Computed values

| Compound | Symmetry | System | experiment | Method | Remark | Result |
|---|---|---|---|---|---|---|
| Cd4HgZn3Se8 | P3m1 | Zn_Cd^0 center (site 1 of 4), 48-atom cell | - | r2SCAN meta-GGA | - | calculated widest gap near the Fermi level 0.676 eV; calculated gap between filled and empty levels 0.676 eV |
| BaCaAg2Te2F2 | P4mm | - | - | DFT (PBEsol) | - | calculated band gap 1.33 eV |
| In2AlGa2As4Bi | C222_1 | - | - | SCAN | doubtful: it includes the strain energy of another functional's geometry | formation energy -0.26 eV per atom |
| Fe5Al4Si | P4/mmm | - | - | PBEsol+SOC | - | net magnetic moment 0.25 μB per atom |
| Co2IrPtAl12 | Pm | - | - | DFT (PBEsol) | - | density 5.790 g/cm³; mean distance to the nearest neighbour 2.643 Å; lattice constant a 4.859 Å; lattice constant b 2.809 Å; lattice constant c 17.49 Å; β of the conventional cell 95.30 ° |
| ZnP2 | Pna2_1 | (100)-oriented surface, 9.2 Å film | bulk ZnP2 (P43212): smallest direct gap 2.46 eV (at an unstated temperature) | r2SCAN meta-GGA | - | calculated smallest direct gap 1.870 eV |
| SrRhGe2Si | I4mm | Rh_i^0 center, 25-atom cell, from the pure elements | - | MACE-MPA-0 (machine-learned potential) | - | formation energy 0.48 eV |
| ZrCo2Ni4 | I4/mmm | (101) surface, 11.0 Å film | - | HISS | - | calculated band gap 0.00 eV |
| η-AuSn4 | Ccce | (010)-oriented surface, 11.8 Å film | - | r2SCAN meta-GGA | doubtful | density of states within about 0.2 eV of the Fermi level 0.459 states/eV per atom |
| LaNbO4 | Cmc21 | (010) surface, 14.6 Å film | - | SCAN+rVV10 | - | ionization potential 6.45 eV |
| La3Co3Sb | P63/m | - | - | r2SCAN meta-GGA | doubtful: the cells may differ in a second way, such as a distortion that only some of them made, so their differences needn't come from the stated change | density of states within about 0.4 eV of the Fermi level 0.946 states/eV per atom; spin polarisation near the Fermi level -43.98 %; largest spin moment on one atom 1.593 μB |
| MnCo3Al4 | P4/mmm | - | - | HSEsol | - | calculated band gap 0.00 eV |
| La2NiSn4 | Amm2 | (010) surface, 9.0 Å film | - | HSE06 hybrid DFT | - | work function 3.90 eV |
| Zr4NiGa | I422 | - | - | MACE-MPA-0 (machine-learned potential) | - | formation energy -0.37 eV per atom |
| SrCaGaSi | Amm2 | W_Ca center, 1 in 7 | - | HSE06 hybrid DFT | - | density of states within about 0.4 eV of the Fermi level 0.361 states/eV per atom |
| Nb2CSb | R-3m | (11-20) surface, 8.2 Å film | - | DFT (PBEsol) | - | work function 4.06 eV |